Computed values

crystal; symmetry; case; method; remark; result; experiment
Mo2ZrCN2; P3m1, No. 156; -; r2SCAN meta-GGA; -; "density 8.211 g/cm³; average nearest-neighbor distance ⟨dNN⟩ 2.171 angstrom; a 3.111 angstrom; c-axis lattice parameter 7.798 angstrom; average Mo-site bond length (6 nearest neighbors) 2.195 angstrom"; -
L12 Ni3Ge; Pm-3m, No. 221; +2.4% strain along [111], no Poisson relaxation; MACE-MPA-0 (machine-learned potential); -; "strain energy per atom 6.309 meV atom⁻¹; stress along the uniaxial loading direction (positive for tension) 7.136 GPa"; -
TiSi3C4; P-4m2, No. 115; (001) biaxial strain, ε = -2%; DFT (PBEsol); -; atomic volume 10.7 A^3/atom; -
B1 LaS; -; (001) biaxial strain, ε = -1%; DFT (PBEsol); -; atomic volume 24.0 A^3/atom; unstrained LaS (Fm-3m): volume 24.24 Å³/atom (diffraction)
Sc2CuAu; P4/mmm, No. 123; -; rSCAN; -; calculated energy band gap 0.00 eV; -
CuPd; Pm-3m; on the lattice of BePd; DFT (PBEsol); -; "average nearest-neighbor distance ⟨dNN⟩ 2.423 angstrom; average Cu-site bond length (8 nearest neighbors) 2.423 angstrom"; -
PtCu3; Pm-3m; +0.75% biaxial strain in the (111) plane; MEAM (force field); -; lowest zone-centre optic mode frequency (negative when imaginary) 103.4 cm-1; -
RuAu; P-6m2; -; r2SCAN meta-GGA; -; atomic volume 15.5 A^3/atom; -
ZnCu2Ge; Fm-3m, No. 225; -; MS2; -; atomic volume 13.1 A^3/atom; -
Ti2CGa MAX phase; P63/mmc, No. 194; -; DFT (PBE); -; density of states within about 0.2 eV of the Fermi energy 0.347 states/eV per atom; -
delafossite CuRhO2; R-3m, No. 166; (0001) biaxial strain, ε = -0.8%; r2SCAN meta-GGA; -; "a 3.065 angstrom; c-axis lattice parameter 17.17 angstrom; density 7.079 g/cm³; average nearest-neighbor distance ⟨dNN⟩ 1.888 angstrom; minimum first-shell coordination distance d_min of Rh 2.046 angstrom; distance from rhodium to the furthest atom in its first coordination sphere 2.046 angstrom"; unstrained CuRhO2 (R-3m): a = 3.08, c = 17.09 Å
alpha-CsCl; Pm-3m, No. 221; -; DFT (PBE); -; atomic volume 37.0 A^3/atom; volume 34.84 Å³/atom (diffraction)
Cu3Au-type Pd3Pb; -; -; DFT (PBEsol); doubtful: the average over energy may be far from the value at the Fermi level itself, and can even change the other way; density of states within about 0.2 eV of the Fermi energy 0.329 states/eV per atom; -
HfPt2Sn; Fm-3m, No. 225; in the unit cell of HfNi2Sn; DFT (PBEsol); -; "density of states within about 0.2 eV of the Fermi energy 0.455 states/eV per atom; mean Fermi velocity ⟨vF⟩ 6.569 10⁵ m/s"; -
rock-salt SrS; -; uniaxial strain ε = +1% along [001]; DFT (PBEsol); doubtful; effective mass of electrons 0.40 m₀; -
Hf2VTiN4; I4/mmm, No. 139; -; PET-OMat-S (machine-learned potential); "not the ground state; without LO-TO splitting"; highest optical phonon frequency at Γ 618 cm-1; -